DFT results

- Nb4AsP3 (space group C2): DFT (PBEsol) mean atomic volume 15.9 Å³ per atom
- Sr2MnTi2O7 (space group P-421m): PBE+U formation energy per atom -3.25 eV atom⁻¹
- AuSi4 (space group Ccce), pressurized to 5 GPa: DFT (PBEsol) D(EF) 0.397 states/eV per atom
- NbTi (space group R-3m): DFT-LDA D(E) averaged from about 0.2 eV below to about 0.2 eV above EF 1.606 states/eV per atom, average band velocity magnitude at EF 4.047 10⁵ m/s
- In2S3, two-dimensional structure, with the lattice vectors of Sb2S3: DFT (PBEsol) CBM depth below vacuum 4.28 eV
- Ca4CI4 (space group I4/mmm): PET-MAD-S 1.6+D3(BJ) (machine-learned potential) shear modulus (VRH average) 22.84 GPa, VRH Young's modulus 57.42 GPa, C11 60.46 GPa, C12 26.17 GPa, C13 29.70 GPa, C33 62.81 GPa
- NbW3S7Se (space group Pm): rVV10 D(E) averaged from about 0.4 eV below to about 0.4 eV above EF 0.234 states/eV per atom
- AuLiSe2 (space group C2/c): DFT (PBEsol) D(EF) 0.164 states/eV per atom
- Sb2SSeI2 (space group Pmn21), +1.8% shear strain between [100] and [001]: PBE+D3(BJ) strain energy 0.677 meV per atom, shear component of the stress tensor 0.401 GPa
- SiCu3 (space group Pm-3m): DFT (PBE) formation energy per atom -0.04 eV atom⁻¹ [experiment: SiCu3 (phase not stated): formation enthalpy = -13.6 kJ/mol]
- In4N3As (space group Pmm2): DFT-LDA theoretical band gap 0.00 eV
- Sn3SSeTe (space group Imm2): DFT (PBE) D_calc 5.724 g/cm3, nearest-neighbor distance averaged over all atoms 2.921 angstrom, cell parameter a 4.289 angstrom, unit cell dimension b 6.144 angstrom, c-axis length 13.10 angstrom, average distance from the Sn site to its 6 nearest neighbors 3.071 angstrom
- PtMnCu2S4 (space group I-42m): MACE-MPA-0 (machine-learned potential) shear modulus (VRH average) 15.08 GPa, VRH Young's modulus 42.18 GPa, C11 80.66 GPa, C12 64.98 GPa, C13 64.62 GPa, C33 74.72 GPa
- SnGeSi2O8 (space group P3), pressurized to 4 GPa: r2SCAN+D3(BJ) (remark: doubtful) harmonic average of the effective mass of holes over crystal directions 1.551 m0
- In4TeSe2S (space group P3m1), -1.2% uniaxial strain along [1-100]: PBE+D3(BJ) strain energy 0.715 meV per atom, tension-positive uniaxial stress -0.631 GPa
- In2SSe2 (space group P-3m1), -1% biaxial strain in the (0001) plane: r2SCAN+D3(BJ) mean atomic volume 24.5 Å³ per atom
- CaSrGe (space group Pnma), with the lattice vectors of SrCaSn: DFT (PBE) (remark: doubtful: the gap is so narrow that the bands may be inverted) electron band mass 0.06 m0
- ReMoSe4, two-dimensional structure: DFT (PBEsol) work function Φ 4.31 eV
- MoW (space group R-3m), pressurized to 6 GPa: DFT (PBE) D(E) averaged from about 0.2 eV below to about 0.2 eV above EF 0.749 states/eV per atom, average band velocity magnitude at EF 6.894 10⁵ m/s
- Co (space group Fm-3m): DFT-LDA mean atomic volume 10.0 Å³ per atom [experiment: volume = 11.13 Å³/atom (291 K, diffraction)]
- TaAlO4 (space group Cmc2_1), with the lattice vectors of ScTaO4: DFT (PBEsol) nearest-neighbor distance averaged over all atoms 1.851 angstrom, average distance from the Al site to its 7 nearest neighbors 2.265 angstrom
- CoPt2NiSi4 (space group Pm): r2SCAN meta-GGA shortest bond length from Ni to its first coordination sphere 2.259 angstrom, longest Ni bond length in the first coordination shell 2.856 angstrom
- AcH2 (space group Fm-3m), uniaxial [111] strain of -2.25%, laterally clamped: WC D(E) averaged from about 0.2 eV below to about 0.2 eV above EF 0.305 states/eV per atom, average band velocity magnitude at EF 5.636 10⁵ m/s
- paraelectric TaLiO3: PBE+rVV10L formation energy per atom -2.76 eV atom⁻¹ [experiment: TaLiO3 (rhombohedral, R3c): formation enthalpy = -1416 kJ/mol (powder, 298 K, oxide melt solution calorimetry with thermochemical cycle)]